First-principles data

tetragonal silicon disulfide (space group I-42d, No. 122)
functional: r2SCAN
volume per atom: 22.3 Å^3/atom
experiment: volume 21.34 Å³/atom (diffraction)

Na2CoSiO4 (sodium cobalt silicate) (space group C2/m, No. 12)
functional: PBEsol
ΔHf: -1.90 eV atom⁻¹

Zn7S4Se3 (space group R3m, No. 160)
functional: PBEsol+D3(BJ)
remark: doubtful: it includes the strain energy of another functional's geometry
ΔHf: -0.74 eV atom⁻¹

cubic perovskite SRO, under 7.5 GPa pressure
functional: PBEsol
remark: doubtful
magnetic moment: 0.21 μB per atom
experiment: SrRuO3 (GdFeO3-type orthorhombic perovskite, Pnma) at ambient pressure: saturation moment per atom 0.32 μB (approximate)

In2PI (space group R3m, No. 160), under 2 GPa pressure
functional: r2SCAN+D3(BJ)
calculated E_gap: 0.65 eV

chalcopyrite cadmium germanium arsenide
functional: PBEsol
melting point: 692.1 K
experiment: melting point 943 K (tetragonal)

TlPbI3 (thallium lead iodide) (space group Cmcm, No. 63), shear strain of +3% between the [001] and [100] directions
functional: PET-MAD-S 1.6 (machine-learned potential)
strain energy per atom: 0.808 meV atom⁻¹
shear component of the stress tensor: 0.204 GPa

TaMoS2Te2 (space group P3m1)
functional: rev-vdW-DF2
average DOS within approximately ±0.2 eV of the Fermi level: 0.589 states/eV per atom

ferberite (iron tungstate) (space group P2/c, No. 13), +2% [001] uniaxial strain, lateral dimensions fixed
functional: PBEsol
mean NN distance: 1.903 angstrom
minimum first-shell distance around W: 1.826 angstrom
longest center-to-vertex distance in the W coordination polyhedron: 2.108 angstrom

cubic perovskite strontium titanate
functional: rigid-ion Morse (force field)
remark: without LO-TO splitting
highest phonon wavenumber at q = 0 (without LO–TO splitting): 689 cm^-1
experiment: highest zone-centre phonon 546 cm⁻¹ (cubic perovskite, earlier experimental reports)

GeSi2O6 (space group C2)
functional: rigid-ion Morse (force field)
volume per atom: 13.7 Å^3/atom

δ-titanium nitride
functional: PBEsol
ΔHf: -1.98 eV atom⁻¹
experiment: formation enthalpy -1.7508 eV/atom (298 K)